CdHgZn2Se4 [R3m] by SevenNet-0 (machine-learned potential) → G<sub>VRH</sub> 14.49 GPa, Young's modulus E in the Hill approximation 39.50 GPa, elastic stiffness coefficient c<sub>11</sub> 69.74 GPa, elastic stiffness coefficient c<sub>12</sub> 37.39 GPa, elastic stiffness coefficient c<sub>13</sub> 33.78 GPa, elastic stiffness coefficient c<sub>33</sub> 82.82 GPa
Ti3VC2Si2 [Pm] by PBEsol → G<sub>VRH</sub> 89.59 GPa, Young's modulus E in the Hill approximation 229.2 GPa, VRH Poisson's ratio 0.279, longitudinal wave speed c<sub>L</sub> in a polycrystal 7.954 km s⁻¹, transverse wave speed c<sub>T</sub> in a polycrystalline solid 4.402 km s⁻¹, Debye temperature (elastic) 631.9 K
Sr<sub>5</sub>Te<sub>2</sub>S<sub>2</sub>Se [C2/m] by SevenNet-0 (machine-learned potential) → G<sub>VRH</sub> 19.88 GPa, Young's modulus E in the Hill approximation 50.75 GPa, maximum phonon frequency at Γ (simulation cell) 190.7 cm-1, energy relative to the composition-weighted average of Sr<sub>5</sub>S<sub>4</sub>Se and Sr<sub>5</sub>Te<sub>4</sub>Se in their C2/m forms 26.46 meV atom⁻¹, VRH Poisson's ratio 0.276, longitudinal wave speed c<sub>L</sub> in a polycrystal 3.885 km s⁻¹
InGaAlBAs2N2 [P1] by PBEsol → G<sub>VRH</sub> 39.63 GPa, Young's modulus E in the Hill approximation 101.5 GPa, maximum phonon frequency at Γ (simulation cell) 1162 cm-1, VRH Poisson's ratio 0.281, longitudinal wave speed c<sub>L</sub> in a polycrystal 4.887 km s⁻¹, transverse wave speed c<sub>T</sub> in a polycrystalline solid 2.699 km s⁻¹
Ti2Si3C5 [Imm2] by PET-OMat-S (machine-learned potential) → G<sub>VRH</sub> 87.63 GPa, Young's modulus E in the Hill approximation 226.1 GPa, VRH Poisson's ratio 0.290, longitudinal wave speed c<sub>L</sub> in a polycrystal 9.274 km s⁻¹, transverse wave speed c<sub>T</sub> in a polycrystalline solid 5.042 km s⁻¹, Debye temperature (elastic) 740.6 K
CuHg2InS4 [Cm] by MACE-MPA-0 (machine-learned potential) → G<sub>VRH</sub> 16.98 GPa, Young's modulus E in the Hill approximation 45.79 GPa, VRH Poisson's ratio 0.348, longitudinal wave speed c<sub>L</sub> in a polycrystal 3.476 km s⁻¹, transverse wave speed c<sub>T</sub> in a polycrystalline solid 1.678 km s⁻¹, Debye temperature (elastic) 193.7 K
Sc<sub>4</sub>LaBi<sub>3</sub>O<sub>12</sub> [P1] by PBEsol → G<sub>VRH</sub> 62.35 GPa, Young's modulus E in the Hill approximation 157.8 GPa, maximum phonon frequency at Γ (simulation cell) 670.9 cm-1, energy relative to the composition-weighted average of ScBiO<sub>3</sub> and ScLaO<sub>3</sub> in their Cc forms 4.443 meV atom⁻¹, VRH Poisson's ratio 0.266, longitudinal wave speed c<sub>L</sub> in a polycrystal 5.271 km s⁻¹
K<sub>4</sub>Ca<sub>2</sub>Cd<sub>2</sub>Bi<sub>3</sub>Sb [Fmm2] by HISS → G<sub>VRH</sub> 12.68 GPa, Young's modulus E in the Hill approximation 31.65 GPa, maximum phonon frequency at Γ (simulation cell) 204.2 cm-1, energy relative to the composition-weighted average of K<sub>2</sub>CaCdSb<sub>2</sub> and K<sub>2</sub>CaCdBi<sub>2</sub> in their P-4m2 forms 0.867 meV atom⁻¹, VRH Poisson's ratio 0.248, longitudinal wave speed c<sub>L</sub> in a polycrystal 2.864 km s⁻¹
Rh<sub>2</sub>Ga<sub>2</sub>Sn [P-3m1] by PET-OMat-S (machine-learned potential) → G<sub>VRH</sub> 26.90 GPa, Young's modulus E in the Hill approximation 75.04 GPa, elastic stiffness coefficient c<sub>11</sub> 167.5 GPa, elastic stiffness coefficient c<sub>12</sub> 82.27 GPa, elastic stiffness coefficient c<sub>13</sub> 89.84 GPa, elastic stiffness coefficient c<sub>33</sub> 220.5 GPa
SrMg<sub>3</sub>Ag<sub>2</sub> [P6/mmm] by PET-OMat-S (machine-learned potential) → G<sub>VRH</sub> 17.67 GPa, Young's modulus E in the Hill approximation 46.07 GPa, elastic stiffness coefficient c<sub>11</sub> 54.97 GPa, elastic stiffness coefficient c<sub>12</sub> 25.59 GPa, elastic stiffness coefficient c<sub>13</sub> 30.88 GPa, elastic stiffness coefficient c<sub>33</sub> 72.49 GPa
BaPtIn5 [P4/mmm] by HSE06 → G<sub>VRH</sub> 33.68 GPa, Young's modulus E in the Hill approximation 83.01 GPa, elastic stiffness coefficient c<sub>11</sub> 106.6 GPa, elastic stiffness coefficient c<sub>12</sub> 24.59 GPa, elastic stiffness coefficient c<sub>13</sub> 28.65 GPa, elastic stiffness coefficient c<sub>33</sub> 89.36 GPa
CaRh3SnGe [P-6m2] by HSE06 → G<sub>VRH</sub> 65.31 GPa, Young's modulus E in the Hill approximation 168.8 GPa, elastic stiffness coefficient c<sub>11</sub> 188.0 GPa, elastic stiffness coefficient c<sub>12</sub> 72.16 GPa, elastic stiffness coefficient c<sub>13</sub> 117.2 GPa, elastic stiffness coefficient c<sub>33</sub> 290.1 GPa
Zn<sub>3</sub>S<sub>2</sub>Te [P3m1] by Stillinger-Weber (force field) → G<sub>VRH</sub> 36.89 GPa, Young's modulus E in the Hill approximation 99.13 GPa, elastic stiffness coefficient c<sub>11</sub> 190.3 GPa, elastic stiffness coefficient c<sub>12</sub> 94.87 GPa, elastic stiffness coefficient c<sub>13</sub> 68.93 GPa, elastic stiffness coefficient c<sub>33</sub> 131.0 GPa
BaZnGa [P-6m2] by SevenNet-l3i5 (machine-learned potential) → G<sub>VRH</sub> 12.15 GPa, Young's modulus E in the Hill approximation 32.42 GPa, elastic stiffness coefficient c<sub>11</sub> 49.56 GPa, elastic stiffness coefficient c<sub>12</sub> 23.48 GPa, elastic stiffness coefficient c<sub>13</sub> 26.06 GPa, elastic stiffness coefficient c<sub>33</sub> 42.36 GPa
InAsO4 [I41/a] by LDA → G<sub>VRH</sub> 57.43 GPa, Young's modulus E in the Hill approximation 155.5 GPa, elastic stiffness coefficient c<sub>11</sub> 325.2 GPa, elastic stiffness coefficient c<sub>12</sub> 155.6 GPa, elastic stiffness coefficient c<sub>13</sub> 125.9 GPa
Pt2PdCu3 [P4/mmm] by EAM (force field) (remark: doubtful: it relaxed to a cell whose proportions differ from the given one's by over 8%) → G<sub>VRH</sub> 50.21 GPa, Young's modulus E in the Hill approximation 137.2 GPa, elastic stiffness coefficient c<sub>11</sub> 257.4 GPa, elastic stiffness coefficient c<sub>12</sub> 113.0 GPa, elastic stiffness coefficient c<sub>13</sub> 154.3 GPa, elastic stiffness coefficient c<sub>33</sub> 191.6 GPa
La3AuCu2 [P4/mmm] by PBEsol → G<sub>VRH</sub> 19.42 GPa, Young's modulus E in the Hill approximation 52.90 GPa, elastic stiffness coefficient c<sub>11</sub> 86.39 GPa, elastic stiffness coefficient c<sub>12</sub> 52.48 GPa, elastic stiffness coefficient c<sub>13</sub> 51.93 GPa, elastic stiffness coefficient c<sub>33</sub> 88.23 GPa
HfSc<sub>2</sub>Cu<sub>3</sub>Al<sub>6</sub> [C2/m] by PET-MAD-S 1.6 (machine-learned potential) → G<sub>VRH</sub> 65.97 GPa, Young's modulus E in the Hill approximation 160.8 GPa, maximum phonon frequency at Γ (simulation cell) 386.6 cm-1, energy relative to the composition-weighted average of HfCuAl<sub>2</sub> and ScCuAl<sub>2</sub> in their P4/mmm forms -6.323 meV atom⁻¹, VRH Poisson's ratio 0.219, longitudinal wave speed c<sub>L</sub> in a polycrystal 5.827 km s⁻¹
SrAg<sub>2</sub>S<sub>2</sub> [P-3m1] by SevenNet-0 (machine-learned potential) → G<sub>VRH</sub> 19.13 GPa, Young's modulus E in the Hill approximation 51.52 GPa, elastic stiffness coefficient c<sub>11</sub> 84.28 GPa, elastic stiffness coefficient c<sub>12</sub> 41.59 GPa, elastic stiffness coefficient c<sub>13</sub> 43.23 GPa, elastic stiffness coefficient c<sub>33</sub> 79.80 GPa
KIrSe<sub>2</sub> [P-3m1] by SevenNet-l3i5 (machine-learned potential) → G<sub>VRH</sub> 24.01 GPa, Young's modulus E in the Hill approximation 63.23 GPa, elastic stiffness coefficient c<sub>11</sub> 94.85 GPa, elastic stiffness coefficient c<sub>12</sub> 39.04 GPa, elastic stiffness coefficient c<sub>13</sub> 36.49 GPa, elastic stiffness coefficient c<sub>33</sub> 104.1 GPa
C<sub>2</sub>V<sub>3</sub>Mo [P-3m1] by PET-OMat-S (machine-learned potential) → G<sub>VRH</sub> 96.50 GPa, Young's modulus E in the Hill approximation 252.0 GPa, elastic stiffness coefficient c<sub>11</sub> 408.1 GPa, elastic stiffness coefficient c<sub>12</sub> 116.0 GPa, elastic stiffness coefficient c<sub>13</sub> 133.0 GPa, elastic stiffness coefficient c<sub>33</sub> 368.0 GPa
LaPdPb2Si [I4mm] by PET-MAD-S 1.6 (machine-learned potential) → G<sub>VRH</sub> 16.46 GPa, Young's modulus E in the Hill approximation 46.02 GPa, elastic stiffness coefficient c<sub>11</sub> 94.43 GPa, elastic stiffness coefficient c<sub>12</sub> 77.35 GPa, elastic stiffness coefficient c<sub>13</sub> 61.45 GPa, elastic stiffness coefficient c<sub>33</sub> 89.92 GPa
RuWP2 [P63/mmc] by PET-OMat-S (machine-learned potential) → G<sub>VRH</sub> 56.03 GPa, Young's modulus E in the Hill approximation 154.5 GPa, elastic stiffness coefficient c<sub>11</sub> 233.7 GPa, elastic stiffness coefficient c<sub>12</sub> 214.2 GPa, elastic stiffness coefficient c<sub>13</sub> 149.0 GPa, elastic stiffness coefficient c<sub>33</sub> 444.4 GPa
Nb3IrNi2 [P4/mmm] by PET-OMat-S (machine-learned potential) → G<sub>VRH</sub> 62.36 GPa, Young's modulus E in the Hill approximation 169.4 GPa, elastic stiffness coefficient c<sub>11</sub> 311.8 GPa, elastic stiffness coefficient c<sub>12</sub> 110.5 GPa, elastic stiffness coefficient c<sub>13</sub> 172.2 GPa, elastic stiffness coefficient c<sub>33</sub> 260.6 GPa
ScInAu<sub>2</sub>O<sub>6</sub> [P2/m] by PBEsol → G<sub>VRH</sub> 51.12 GPa, Young's modulus E in the Hill approximation 137.6 GPa, VRH Poisson's ratio 0.346, longitudinal wave speed c<sub>L</sub> in a polycrystal 5.106 km s⁻¹, transverse wave speed c<sub>T</sub> in a polycrystalline solid 2.479 km s⁻¹
beta-Y<sub>2</sub>Si<sub>2</sub>O<sub>7</sub> [C2/m] by PET-OMAD-S (machine-learned potential) → G<sub>VRH</sub> 59.33 GPa, Young's modulus E in the Hill approximation 156.0 GPa, maximum phonon frequency at Γ (simulation cell) 1053 cm-1, VRH Poisson's ratio 0.315, longitudinal wave speed c<sub>L</sub> in a polycrystal 7.381 km s⁻¹, transverse wave speed c<sub>T</sub> in a polycrystalline solid 3.836 km s⁻¹; vs experiment: shear modulus 65 GPa, Young's modulus 188 GPa (beta (type C), ceramic, 300 K, nanoindentation), Poisson's ratio 0.32
NbP2 [C2/m] by r2SCAN → G<sub>VRH</sub> 111.2 GPa, Young's modulus E in the Hill approximation 271.1 GPa, VRH Poisson's ratio 0.219, longitudinal wave speed c<sub>L</sub> in a polycrystal 7.605 km s⁻¹, transverse wave speed c<sub>T</sub> in a polycrystalline solid 4.564 km s⁻¹, Debye temperature (elastic) 595.9 K
LaHBrI [P6<sub>3</sub>mc] by PET-MAD-S 1.6+D3(BJ) (machine-learned potential) → G<sub>VRH</sub> 14.23 GPa, Young's modulus E in the Hill approximation 35.31 GPa, elastic stiffness coefficient c<sub>11</sub> 71.42 GPa, elastic stiffness coefficient c<sub>12</sub> 18.15 GPa, elastic stiffness coefficient c<sub>13</sub> 7.30 GPa, elastic stiffness coefficient c<sub>33</sub> 25.19 GPa
Y<sub>2</sub>CoRu<sub>3</sub>P<sub>4</sub> [C222] by PET-OMat-S (machine-learned potential) → G<sub>VRH</sub> 88.17 GPa, Young's modulus E in the Hill approximation 222.3 GPa, maximum phonon frequency at Γ (simulation cell) 404.6 cm-1, energy relative to the composition-weighted average of YCo<sub>2</sub>P<sub>2</sub> and YRu<sub>2</sub>P<sub>2</sub> in their I4/mmm forms 27.18 meV atom⁻¹, VRH Poisson's ratio 0.261, longitudinal wave speed c<sub>L</sub> in a polycrystal 6.134 km s⁻¹
MgRuCoSi [F-43m] by SevenNet-0 (machine-learned potential) → G<sub>VRH</sub> 50.15 GPa, Young's modulus E in the Hill approximation 138.6 GPa, elastic stiffness coefficient c<sub>11</sub> 270.5 GPa, elastic stiffness coefficient c<sub>12</sub> 157.9 GPa, elastic stiffness coefficient c<sub>44</sub> 46.43 GPa, VRH Poisson's ratio 0.382
Sn<sub>6</sub>S<sub>5</sub>Se [P-3m1] by MACE-MPA-0 (machine-learned potential) → G<sub>VRH</sub> 20.47 GPa, Young's modulus E in the Hill approximation 54.69 GPa, elastic stiffness coefficient c<sub>11</sub> 81.39 GPa, elastic stiffness coefficient c<sub>12</sub> 37.08 GPa, elastic stiffness coefficient c<sub>13</sub> 47.79 GPa, elastic stiffness coefficient c<sub>33</sub> 71.65 GPa
NiCu<sub>3</sub>Mg<sub>2</sub> [P-3m1] by PET-OMat-S (machine-learned potential) → G<sub>VRH</sub> 21.75 GPa, Young's modulus E in the Hill approximation 60.18 GPa, elastic stiffness coefficient c<sub>11</sub> 132.0 GPa, elastic stiffness coefficient c<sub>12</sub> 58.24 GPa, elastic stiffness coefficient c<sub>13</sub> 54.52 GPa, elastic stiffness coefficient c<sub>33</sub> 182.8 GPa